V₃Rh₇, (100)-oriented film, around 13 Å thick, {110} surface in the parent cubic setting, substitutional Co on the outermost Rh sites | DFT (PBEsol) (remark: doubtful) | net magnetic moment: 0.1 μB per atom
ZrMoWO8 [P3m1] | PET-OMat-S+D3(BJ) (machine-learned potential) | bulk modulus: 34 GPa
GeAs₂Te₄ [R3̄m], substitutional vanadium impurity at the Te site (3-fold site), site fraction 1/16 | rev-vdW-DF2 (remark: doubtful: the moment doesn't fit the electron count, so bands are partly filled on this k-mesh) | net spin moment of the cell: 1.812 μB | largest spin moment on one atom: 1.810 μB
CaMo₆Se₈ [R3̄], P_Se center (next to 1 Ca and 3 Mo), site fraction 1/16 | DFT (r2SCAN) | lattice constant a: 9.586 Å | lattice constant c: 11.91 Å | mean distance from the doped site to its 4 nearest neighbours: 2.529 Å | change in volume per atom: -0.522 %
CsBeBr3 [C2/m], Se substituting for Br (5-fold site), 1 in 24 | MS-B86bl | net spin moment of the cell: 1.002 μB | largest spin moment on one atom: 0.521 μB
SmScSi [I4/mmm] | DFT (PBEsol) | lattice constant a: 4.243 Å | lattice constant c: 15.68 Å | density: 5.256 g/cm³ | mean distance to the nearest neighbour: 2.938 Å | shortest distance between two atoms: 2.843 Å [observed: a = 4.255, c = 15.56 Å (diffraction)]
BaAg₁₀Zn₂ [P1̄], Hᵢ[0] center, periodic cell with 26 atoms | hybrid DFT (HSE06) | density of states within about 0.4 eV of the Fermi level: 0.262 states/eV per atom
Mg₂Pt₃Pd₈ [P1̄], Va_Mg[0] center, periodic cell with 26 atoms | r²SCAN+SOC | density of states within about 0.4 eV of the Fermi level: 1.110 states/eV per atom
monoclinic yttrium orthoniobate, P_O center (3-fold site), site fraction 1/16 | DD-RSH-CAM | theoretical widest gap near the Fermi level: 2.266 eV | theoretical gap between filled and empty levels: 2.266 eV | net spin moment of the cell: 1 μB | largest spin moment on one atom: 0.454 μB [observed: undoped YNbO4 (monoclinic fergusonite, C2/c): band gap 4.55 eV (powder, UV-vis diffuse reflectance)]
KYIn₂Cl₆ [R3], Zr_Y center, site fraction 1/4 | DFT (PBEsol) | substitution energy: 2.8 eV
ilmenite-type zinc tin trioxide [R3̄], Cd_Sn center, site fraction 1/8 | r²SCAN+rVV10 | net spin moment of the cell: 2 μB | largest spin moment on one atom: 0.246 μB
W₃Se₄STe [P1] | vdW-DF3-opt2 | theoretical band gap: 0.9 eV